Computed values

With PET-OMat-S (machine-learned potential), we obtain for a neutral Be vacancy (site 2 of 3) in Be3Cu in C2/m (24-atom cell, Cu-rich) an E_f of 0.64 eV.

Calculations on gallium arsenide (GaAs) with r2SCAN meta-GGA yield a cell volume per atom of 22.7 Å^3/atom. As measured, it has a volume of 22.59 Å³/atom (diffraction).

Calculations on a neutral vacancy on the La sublattice (VLa) in rhombohedral lanthanum yttrium aluminum oxide LaYAl₂O₆ in R32 (40-site supercell, all Δμ = 0 relative to the elemental phases) with RPBE (remark: doubtful: it includes the strain energy of another functional's geometry) yield an E_f of 12.22 eV.

With PET-OMAD-S (machine-learned potential), we obtain for a neutral Al-on-P antisite defect (AlP) in rhombohedral GaAlPSb in R3m (28-site supercell, all Δμ = 0 relative to the elemental phases) an E_f of 2.07 eV.

Calculations on chalcopyrite MgSiP2 in I-42d with DFT (PBEsol) yield a G_VRH of 31.98 GPa, a Hill Young's modulus E_H of 84.10 GPa, a stiffness matrix element C11 of 123.9 GPa, a stiffness matrix element C12 of 54.76 GPa, a stiffness matrix element C13 of 65.47 GPa and a stiffness matrix element C33 of 78.47 GPa.

Calculations on a neutral Mg vacancy in Mg2Sc in P63/mmc (24-atom cell) with DFT (PBEsol) yield a DOS near E_F (about ±0.4 eV) of 1.084 states/eV per atom.

With r2SCAN meta-GGA, we obtain for Cd substituting for Al (site 2 of 5) in GaAl5N5P in P3m1 (1 in 15) a DOS near E_F (about ±0.4 eV) of 0.027 states/eV per atom.

Calculations on monoclinic indium gallium aluminum oxide InGa₂AlO₆ in Cm with RPBE (remark: doubtful: it includes the strain energy of another functional's geometry) yield a mixing energy relative to Ga₃AlO₆ and In₃AlO₆ in the Cm structure of -4.798 meV/atom.

With r2SCAN meta-GGA, we obtain for triclinic HfPbSi₄N₈ in P1 an electron effective mass m* of 0.45 mₑ.

Calculations on MoTeSe in C2/m with DFT-LDA yield a computed smallest direct gap of 1.069 eV.

Calculations on the (112̄0) face of trigonal lithium calcium aluminum fluoride (LiCaAlF₆) in P312 (5.0 Å thick film) with PET-OMAD-S (machine-learned potential) yield a surface formation energy of 0.70 J/m^2.

With PET-OMat-S (machine-learned potential), we obtain for the (110) face of tetragonal ordered PbS₀.₂₅Se₀.₇₅ in P4/mmm (9.1 Å thick film) a surface formation energy of 0.21 J/m^2.